First-principles data

| formula | symmetry | system | theory | remark | result | measured |
|---|---|---|---|---|---|---|
| (100)-oriented ordered Sn₀.₅Ge₀.₅O₂ surface | Cmmm, orthorhombic | film 16.3 angstroms in thickness | rigid-ion Morse (force field) | - | surface formation energy 2.1 J/m² | - |
| bismuth sesquioxide | R3̄c, rhombohedral | - | PBE+D3(BJ) | - | computed E_g^dir 2.554 eV | Bi2O3 (β, tetragonal, P-421c): band gap = 2.58 eV |
| 2H-tantalum disulphide | - | - | PBE+D3(BJ) | - | mean atomic volume 18 Å³/atom | volume = 19.18 Å³/atom (diffraction) |
| Li4Au2GaAs | R3m | neutral Ga vacancy, 32-atom cell, from the pure elements | GGA-PBE | doubtful: it includes the strain energy of another functional's geometry | defect formation enthalpy ΔH_f 1.3 eV | - |
| InAlS3 | P63/mmc | neutral S vacancy (3-fold site), 30-atom cell | HSE06@PBE | - | computed widest gap in the density of states around E_F 1.504 eV; computed electronic gap between occupied and empty levels 1.504 eV | - |
| TiTa₂N₃ | I4/mmm, tetragonal | neutral titanium-on-tantalum antisite, 30-atom supercell, referenced to the pure elements | r2SCAN meta-GGA | doubtful: it includes the strain energy of another functional's geometry | defect formation enthalpy ΔH_f -2.2 eV | - |
| Ag₃In₂ | R3̄m, rhombohedral | - | r2SCAN meta-GGA | - | DOS within ~0.4 eV of E_F 0.263 states/eV per atom | - |
| GaAlNAs | P3m1 | neutral As vacancy (next to 3 Al and 1 Ga), 32-atom cell | r2SCAN meta-GGA | - | average outward movement of the atoms coordinating the defect site -0.082 Å; maximum host-atom displacement 0.586 Å | - |